Compound & Symmetry & Case & expt. & Theory & Remark & Result \\
\hline
cubic Co$_4$IrTi & F$\bar{4}$3m & +1.2% [001] uniaxial strain & - & PET-OMat-S (machine-learned potential) & - & E(ε) − E(0) 1.176 meV/atom; applied uniaxial stress (σ > 0 for tension) 2.528 GPa \\
K2SnSeTe & P21/m & - & - & MS2 & - & E$_{form}$ -0.88 eV/atom \\
rhombohedral Ba$_2$FLiO$_2$ & R$\bar{3}$m & - & - & DFT-PBEsol & - & average volume per atom 21.0 Å^3/atom \\
rutile-type F$_2$Pd & - & - & - & DFT (r2SCAN) & - & density of states within about 0.2 eV of the Fermi energy 0.851 states/eV per atom \\
hexagonal AgLaSb & P6$_3$/mmc & - & - & DFT-PBEsol & - & average volume per atom 26.0 Å^3/atom \\
orthorhombic O$_4$SeTe & Ima2 & -4.5% (100) biaxial strain, out-of-plane dimension fixed & - & DFT (r2SCAN) & - & average nearest-neighbour interatomic distance 1.777 Å; distance from tellurium to the closest atom in its first coordination shell 1.913 Å; longest Te–neighbour distance in the first coordination sphere 2.231 Å \\
tetragonal GeMnSn & I4mm & moments alternating up-down-up-down & - & DFT (r2SCAN) & doubtful & density of states within about 0.4 eV of the Fermi energy 0.481 states/eV per atom; ΔE vs. the calculation with initially parallel spins 11.48 meV per Mn atom \\
TaWCo4Al2 & P4/mmm & - & - & TPSS & doubtful & E$_{form}$ -0.35 eV/atom \\
trigonal Au$_2$CuSc$_3$ & P$\bar{3}$m1 & - & - & MACE-MPA-0 (machine-learned potential) & - & C44 35.75 GPa; isotropic Poisson ratio (VRH) 0.298; longitudinal wave velocity of the polycrystalline aggregate 3.940 km s⁻¹; aggregate shear-wave velocity V$_S$ 2.114 km s⁻¹; θ$_D$ from the mean sound velocity 263.2 K \\
triclinic C$_{14}$H$_{14}$Cl$_2$N$_2$OZn & P$\bar{1}$ & - & a = 7.981, b = 16.462, c = 19.508 Å (single crystal, 293 K, single-crystal X-ray diffraction, on the paper's own axes) & HSE06+D3 & - & lattice parameter a 7.832 Å; b 9.095 Å; cell parameter along the c axis 10.43 Å; crystallographic density D$_x$ 1.633 g/cm^3; average nearest-neighbour interatomic distance 1.233 Å \\
orthorhombic Mn$_3$O$_4$Sr & Cmmm & - & - & DFT (r2SCAN) & - & average volume per atom 13.6 Å^3/atom \\
orthorhombic Ag$_3$InPd$_3$Sb & Imm2 & (010)-plane biaxial strain: +1.2% & - & hybrid DFT (HSE06) & - & density of states within about 0.2 eV of the Fermi energy 0.290 states/eV per atom; E(ε) − E(0) 2.398 meV/atom; average in-plane stress (σ$_{xx}$ + σ$_{yy}$)/2 (tensile > 0) 1.823 GPa \\